DFT results

Calculations on KMgBiCl6 (P312) with r2SCAN yield a V/N of 30.3 A^3/atom. Calculations on α-nitrogen (Pa-3, no. 205) with rVV10 yield a calculated electronic band gap of 7.13 eV. In the lab, N2 (Pa-3) shows an optical gap of 8.5 eV (film, 6 K, VUV absorption). With SCAN+rVV10, we obtain for MgAgAs-type TiPtGe (biaxially strained by +3% in the (110) plane) a V/N of 17.6 A^3/atom. With MACE-MPA-0 (machine-learned potential), we obtain for TiAu2 (I4/mmm, no. 139) (biaxially strained by +1.2% in the (100) plane) a V/N of 17.4 A^3/atom. Experiment gives unstrained TiAu2 (I4/mmm) a volume of 16.74 Å³/atom (diffraction). Calculations on PtAg5 (P-6m2) with r2SCAN yield an ab-plane electron-phonon resistivity at room temperature of 2.273 μΩ cm, a phonon-limited resistivity along the c axis at room temperature of 4.665 μΩ cm, a total EPC strength λ of 0.178 and an electronic mean free path ℓ at room temperature of 39.65 nm. Calculations on K2TiCl2I4 (C2/m) (on the lattice of K2HfCl2I4) with HSE06 yield a calculated electronic band gap of 1.86 eV. With r2SCAN, we obtain for YLiGa (P6_3/mmc, no. 194) (under an applied pressure of 4 GPa) (remark: without LO-TO splitting) a highest Γ-point phonon frequency of 441 1/cm. Calculations on ordered Mg0.5Hg0.5S (Pmn2_1, no. 31) with HISS (remark: without LO-TO splitting) yield a highest Γ-point phonon frequency of 379 1/cm. Calculations on W2NiAl3 (R-3m, no. 166) (ε_[0001] = -1.5%, uniaxial) with HSE06 yield a V/N of 13.4 A^3/atom. With PBEsol, we obtain for Ba4MgCd (P4/mmm) a ΔE_f of -0.13 eV atom⁻¹. With r2SCAN, we obtain for TiNbP2 (R3m, no. 160) (with the lattice vectors of ScNbP2) an ab-plane electron-phonon resistivity at room temperature of 60.88 μΩ cm, a phonon-limited resistivity along the c axis at room temperature of 51.28 μΩ cm, a total EPC strength λ of 0.655 and an electronic mean free path ℓ at room temperature of 2.624 nm. Calculations on Na4OBrI (I4mm) with r2SCAN yield a ΔE_f of -1.59 eV atom⁻¹.